DFT results

| compound | space group | case | functional | volume per atom [Å³/atom] | experiment |
|---|---|---|---|---|---|
| S3 Se1 Zn4 | P3m1, No. 156 | biaxial ε∥ = -1%, (0001) plane | DFT (PBE) | 20.7 | - |
| Ge7 Si1 | P3m1, No. 156 | - | PET-MAD-S 1.6 (machine-learned potential) | 22.6 | - |
| TaRuIrCo intermetallic | Pmmm, No. 47 | uniaxial strain ∥ [100]: +0.8% | DFT-LDA | 13.4 | - |
| gallium aluminum nitride Ga3AlN4 | P3m1, No. 156 | biaxial ε∥ = +0.5%, (0001) plane | DFT-LDA | 11.0 | - |
| W5Co intermetallic | Cmmm, No. 65 | at p = 7.5 GPa | DFT (PBEsol) | 14.6 | - |
| hafnium cobalt nickel silicide HfCoNiSi2 | I-4m2, No. 119 | - | DFT (PBEsol) | 13.2 | - |
| Ge1 Si3 | P-4m2, No. 115 | biaxial ε∥ = +2.4%, (100) plane | DFT (PBE) | 22.1 | - |
| rock-salt InN | Fm-3m | - | GFN1-xTB (tight binding) | 14.3 | InN (P63mc): volume 15.39 Å³/atom (diffraction) |